Simulation summary

a hybrid's calculation of manganese's light (HSE06 ΔSCF on r2SCAN+U's structure, scaled to measurement) run on trigonal CaO6SiTe (P312) finished: Mn²⁺ photoluminescence (PL) energy = 2.44 eV
a hybrid's calculation of manganese's light (HSE06 ΔSCF on r2SCAN+U's structure, scaled to measurement) run on orthorhombic MgSe5Zn4 (Imm2), ion: Mn2+ finished: Mn²⁺ photoluminescence (PL) energy = 1.54 eV
a hybrid's calculation of manganese's light (HSE06 ΔSCF on r2SCAN+U's structure, scaled to measurement) run on PbSb2O6-type CaO6Sb2 (P-31m) finished: Mn²⁺ photoluminescence (PL) energy = 2.5 eV
a hybrid's calculation of manganese's light (HSE06 ΔSCF on r2SCAN+U's structure, scaled to measurement) run on monoclinic CaMgO6PbW (P21) finished: Mn²⁺ photoluminescence (PL) energy = 1.58 eV